Calculated properties

compound; symmetry; system; method; remark; work function [eV]; experimental value
CoMn₂O₃(0 0 1); #71; film thickness 4.5 Å; DFT-PBE; -; 3.43; -
TaNbAsP; Imm2; (010) surface, 6.8 Å film; DFT-r2SCAN; -; 4.76; -
rock-salt titanium nitride(0 0 1); #225; film thickness 6.3 Å; DFT (LDA); -; 3.24; TiN (Fm-3m): work function = 3.9 eV (device electrode)
tantalum(1 1 1); #229; film thickness 4.8 Å; DFT-PBE; -; 3.69; work function = 4 eV (single crystal, (111) face, linear temperature fit extrapolated to 0 K, thermionic emission)
pyrite palladium diselenide(1 0 0); -; film thickness 6.3 Å; DFT-PBEsol; -; 5.03; PdSe2 (puckered pentagonal layered, Pbca): work function = 4.88 eV (film, 20 layers, Kelvin probe force microscopy)
B20 NiSi; P213; (001) surface, 6.8 Å film; DFT-PBE; -; 4.61; NiSi (Pnma): work function = 4.7 eV
AlB2-type lutetium diboride(112̄0); -; film thickness 9.6 Å; rev-vdW-DF2; -; 3.66; -
ordered Sb₂S₁.₅Te₁.₅; -; Sn at the Sb position (site 2 of 2) in a sheet, 1-in-8 replacement; DFT-PBE; doubtful; 5.09; -